We ran r2SCAN on Sc<sub>2</sub>Zr<sub>3</sub>Ge<sub>4</sub> [No. 62] (remark: the magnetic order is undecided) and found that its max. atomic moment is 0.20 μ_B, its saturation magnetization is 0.08 T, its abs(P(E<sub>F</sub>)) is 11 % and its magnetic energy difference ΔE = E<sub>other</sub> − E<sub>FM</sub> (lowest-energy other order) is 4 meV per magnetic atom.
When Gd<sub>2</sub>Mo<sub>4</sub>O<sub>15</sub> [No. 14] is calculated with r2SCAN+U (remark: the magnetic order is undecided), the max. atomic moment is 6.85 μ_B, the saturation magnetization is 0.49 T and the magnetic energy difference ΔE = E<sub>other</sub> − E<sub>FM</sub> (lowest-energy other order) is 0.0 meV per magnetic atom.
When CuVO(SeO<sub>3</sub>)<sub>2</sub> [No. 14] is calculated with r2SCAN+U, the max. atomic moment is 0.71 μ_B, the saturation magnetization is 0.00 T and the magnetic energy difference ΔE = E<sub>other</sub> − E<sub>FM</sub> (lowest-energy other order) is -15 meV per magnetic atom.
When MnTi<sub>2</sub>S<sub>6</sub> [No. 164] is calculated with r2SCAN+U (remark: the magnetic order is undecided), the max. atomic moment is 3.40 μ_B, the saturation magnetization is 0.19 T and the magnetic energy difference ΔE = E<sub>other</sub> − E<sub>FM</sub> (lowest-energy other order) is 0.0 meV per magnetic atom.
When Fe4RhGe [P4/mmm] is calculated with r2SCAN (remark: the magnetic order is undecided), the max. atomic moment is 3.13 μ_B, the saturation magnetization is 0.00 T, the abs(P(E<sub>F</sub>)) is 0.00 % and the magnetic energy difference ΔE = E<sub>other</sub> − E<sub>FM</sub> (lowest-energy other order) is -1 meV per magnetic atom.
When VWO<sub>4</sub> [No. 12] is calculated with r2SCAN+U, the max. atomic moment is 1.48 μ_B, the saturation magnetization is 0.00 T and the magnetic energy difference ΔE = E<sub>other</sub> − E<sub>FM</sub> (lowest-energy other order) is -12 meV per magnetic atom.
We ran r2SCAN+U on chromium monouranate [No. 60] and found that its max. atomic moment is 2.39 μ_B, its saturation magnetization is 0.63 T and its magnetic energy difference ΔE = E<sub>other</sub> − E<sub>FM</sub> (lowest-energy other order) is 4 meV per magnetic atom.
When CuCo2SiO5 [C2/m] is calculated with r2SCAN+U, the max. atomic moment is 2.60 μ_B, the saturation magnetization is 0.00 T and the magnetic energy difference ΔE = E<sub>other</sub> − E<sub>FM</sub> (lowest-energy other order) is -21 meV per magnetic atom.
We ran r2SCAN on Dy2Tl [Pmmn] (remark: 4f moments left out; the magnetic order is undecided) and found that its max. atomic moment is 0.31 μ_B, its saturation magnetization is 0.12 T, its abs(P(E<sub>F</sub>)) is 52 % and its magnetic energy difference ΔE = E<sub>other</sub> − E<sub>FM</sub> (lowest-energy other order) is 1 meV per magnetic atom.
When Y<sub>5</sub>Ga<sub>2</sub>Sb<sub>2</sub> [No. 64] is calculated with r2SCAN+rVV10, the max. atomic moment is 0.13 μ_B, the saturation magnetization is 0.05 T, the abs(P(E<sub>F</sub>)) is 76 % and the magnetic energy difference ΔE = E<sub>other</sub> − E<sub>FM</sub> (lowest-energy other order) is 9 meV per magnetic atom.
When Ba2MnTiO5 [Ima2] is calculated with r2SCAN+U, the max. atomic moment is 3.68 μ_B, the saturation magnetization is 0.00 T and the magnetic energy difference ΔE = E<sub>other</sub> − E<sub>FM</sub> (lowest-energy other order) is -121 meV per magnetic atom.
When CuPtF6 [P-1] is calculated with r2SCAN+U (remark: the magnetic order is undecided), the max. atomic moment is 0.82 μ_B, the saturation magnetization is 0.12 T and the magnetic energy difference ΔE = E<sub>other</sub> − E<sub>FM</sub> (lowest-energy other order) is 0.0 meV per magnetic atom.
We ran r2SCAN on PrScSi [I4/mmm] (remark: 4f moments left out) and found that its max. atomic moment is 0.25 μ_B, its saturation magnetization is 0.16 T, its abs(P(E<sub>F</sub>)) is 50 % and its magnetic energy difference ΔE = E<sub>other</sub> − E<sub>FM</sub> (lowest-energy other order) is 12 meV per magnetic atom.
When Ruddlesden–Popper Sr<sub>4</sub>V<sub>3</sub>O<sub>10</sub> is calculated with r2SCAN (remark: the magnetic order is undecided), the max. atomic moment is 0.86 μ_B and the abs(P(E<sub>F</sub>)) is 98 %.
We ran r2SCAN+rVV10 on Sc4MgIn3 [Pmma] and found that its max. atomic moment is 0.27 μ_B, its saturation magnetization is 0.00 T, its abs(P(E<sub>F</sub>)) is 0.00 % and its magnetic energy difference ΔE = E<sub>other</sub> − E<sub>FM</sub> (lowest-energy other order) is -7 meV per magnetic atom.
We ran r2SCAN on Cu<sub>2</sub>ZrAl [No. 123] (remark: the magnetic order is undecided) and found that its max. atomic moment is 0.35 μ_B, its saturation magnetization is 0.00 T, its abs(P(E<sub>F</sub>)) is 0.00 % and its magnetic energy difference ΔE = E<sub>other</sub> − E<sub>FM</sub> (lowest-energy other order) is -4 meV per magnetic atom.
When Ca<sub>2</sub>LaN [No. 129] is calculated with r2SCAN (remark: the magnetic order is undecided), the max. atomic moment is 0.08 μ_B, the saturation magnetization is 0.05 T and the abs(P(E<sub>F</sub>)) is 11 %.
We ran r2SCAN+rVV10 on ScTiAs [P4/nmm] (remark: the magnetic order is undecided) and found that its max. atomic moment is 0.40 μ_B, its saturation magnetization is 0.00 T, its abs(P(E<sub>F</sub>)) is 0.00 % and its magnetic energy difference ΔE = E<sub>other</sub> − E<sub>FM</sub> (lowest-energy other order) is -2 meV per magnetic atom.
We ran r2SCAN+U on NiTiF<sub>6</sub> [No. 148] and found that its max. atomic moment is 1.76 μ_B, its saturation magnetization is 0.00 T and its magnetic energy difference ΔE = E<sub>other</sub> − E<sub>FM</sub> (lowest-energy other order) is -2 meV per magnetic atom.
When Sc<sub>5</sub>Zn<sub>2</sub>Sb [No. 63] is calculated with r2SCAN (remark: the magnetic order is undecided), the max. atomic moment is 0.24 μ_B, the saturation magnetization is 0.10 T, the abs(P(E<sub>F</sub>)) is 18 % and the magnetic energy difference ΔE = E<sub>other</sub> − E<sub>FM</sub> (lowest-energy other order) is 3 meV per magnetic atom.
When double perovskite Ca<sub>2</sub>InOsO<sub>6</sub> is calculated with r2SCAN, the max. atomic moment is 1.38 μ_B, the saturation magnetization is 0.00 T and the magnetic energy difference ΔE = E<sub>other</sub> − E<sub>FM</sub> (lowest-energy other order) is -16 meV per magnetic atom.
We ran r2SCAN+U on CuMg<sub>14</sub>HgO<sub>16</sub> [No. 47] and found that its max. atomic moment is 0.62 μ_B, its saturation magnetization is 0.00 T and its magnetic energy difference ΔE = E<sub>other</sub> − E<sub>FM</sub> (lowest-energy other order) is -56 meV per magnetic atom.
When CsCoO<sub>2</sub> [No. 14] is calculated with r2SCAN+U+rVV10, the max. atomic moment is 2.69 μ_B, the saturation magnetization is 0.00 T and the magnetic energy difference ΔE = E<sub>other</sub> − E<sub>FM</sub> (lowest-energy other order) is -207 meV per magnetic atom. When CsCoO2 (Cmce) is measured, the ordered moment is 2.628 μB (for Co, 300 K, neutron powder diffraction).
When Cu<sub>2</sub>Nb<sub>2</sub>O<sub>7</sub> [No. 2] is calculated with r2SCAN+U (remark: the magnetic order is undecided), the max. atomic moment is 0.71 μ_B, the saturation magnetization is 0.00 T and the magnetic energy difference ΔE = E<sub>other</sub> − E<sub>FM</sub> (lowest-energy other order) is -3 meV per magnetic atom.